DFT (PBEsol) gives ClMg$_{2}$N in R$\bar{3}$m (strained +3% in shear between [11$\bar{2}$0] and [1$\bar{1}$00]) a ΔE vs. the undeformed cell of 3.362 meV per atom and a shear stress τ of 2.576 GPa.

r2SCAN meta-GGA gives PdPtSe$_{2}$Te$_{2}$ in Pm an electronic DOS in a window of about ±0.2 eV centered on the Fermi energy of 0.376 states/eV per atom.

PET-OMat-S (machine-learned potential) predicts that CoFe$_{3}$Pt$_{4}$ in C2/m has an E$_{f}$ of -0.2 eV atom⁻¹.

DFT (PBEsol) gives a two-dimensional structure of MoSe$_{2}$ (constrained to the NbSe$_{2}$ lattice) an average nearest-neighbor distance of 2.548 angstrom, a vertical height h between the lowest and highest atoms of 3.222 angstrom and a ⟨d⟩ from the Mo site to its 6 NNs of 2.548 angstrom.

DFT (PBE) predicts that GaN$_{3}$ScY in P3m1 ((0001)-plane biaxial strain: -2%) has a min. optical phonon freq. at Γ (imag. as negative) of 94.05 cm-1 and an ε$_{∞}$ (isotropic average) of 9.729.

rev-vdW-DF2 predicts that MoSSe in P3m1 (constrained to the HfSSe lattice) has an average nearest-neighbor distance of 2.538 angstrom and a ⟨d⟩ from the Mo site to its 6 NNs of 2.563 angstrom.

DFT (PBE) predicts that MoTaW in Fmm2 (-1.5% axial strain in the [100] direction) has a distance from Mo to its farthest first-shell neighbor of 2.796 angstrom and an avg. transverse strain ε$_{T}$ of 0.447 %.

Experimentally, HfO2 (phase not stated) at ambient pressure has a band gap of 5.5 eV (bulk). GW (G₀W₀@PBE) gives HfO$_{2}$ in P4$_{2}$/nmc (at 5 GPa) a computed energy band gap of 6.3 eV.

DFT (PBEsol) predicts that ordered Mg$_{0.5}$Cd$_{0.5}$Se in R3m ((10$\bar{1}$0)-plane biaxial strain: -0.5%) has a ΔE vs. the undeformed cell of 0.284 meV per atom and a mean in-plane stress σ$_{∥}$ (positive = tensile) of -0.335 GPa.

DFT (PBEsol) gives ordered Ge$_{0.5}$Si$_{0.5}$O$_{2}$ in Cmmm a lattice constant a of 6.062 angstrom, a b lattice parameter of 6.129 angstrom, a lattice parameter c of 2.785 angstrom, a density of 5.286 g/cm^3, an average nearest-neighbor distance of 1.809 angstrom and a shortest Si–neighbor distance in the first coordination shell of 1.799 angstrom.

DFT-LDA predicts that Mn in Fm$\bar{3}$m (at 2 GPa) (remark: doubtful) has an electronic DOS in a window of about ±0.2 eV centered on the Fermi energy of 1.513 states/eV per atom and an avg. Fermi velocity v$_{F}$ of 3.983 10⁵ m/s.

Measurements on Si (Fd-3m) find a longitudinal speed of sound of 8.95 km/s (298 K, isotropic average from elastic moduli), a transverse speed of sound of 5.4 km/s and a Debye temperature of 645 K (single crystal, 280 K). SCC-DFTB (tight binding) predicts that diamond cubic Si has a polycrystalline longitudinal sound velocity of 8.870 km/s, a transverse acoustic velocity v$_{T}$ in polycrystalline form of 5.199 km/s and a θ$_{D}$^el of 628.6 K.

DFT (PBE) gives CdCu$_{3}$S$_{3}$Se in Amm2 (remark: without LO-TO splitting) a maximum zone-center phonon frequency (no LO-TO splitting) of 291 cm-1.

Experiment gives MoS2Se2W (alloy, P63/mmc) an optical gap of 1.74 eV (nanostructure, UV-Vis absorbance). DFT-LDA predicts that MoS$_{2}$Se$_{2}$W in P$\bar{6}$m2 (at 8 GPa) has a computed lowest direct bandgap of 1.061 eV.

DFT (PBE) gives BaP$_{2}$Pd$_{2}$ in P4/mmm (at 0.5 GPa) a volume per atom of 21 Å³ per atom.

SevenNet-l3i5 (machine-learned potential) gives La2AsO2 in I4/mmm a min. optical phonon freq. at Γ (imag. as negative) of 84.05 cm-1.